crystal & space group & lab value & functional & theoretical smallest direct gap [eV] \\
\hline
N2 Sr1 Ti1 & P4/nmm, no. 129 & band gap 1.63 eV (polycrystal, optical absorption edge) & HSE06 & 1.96 \\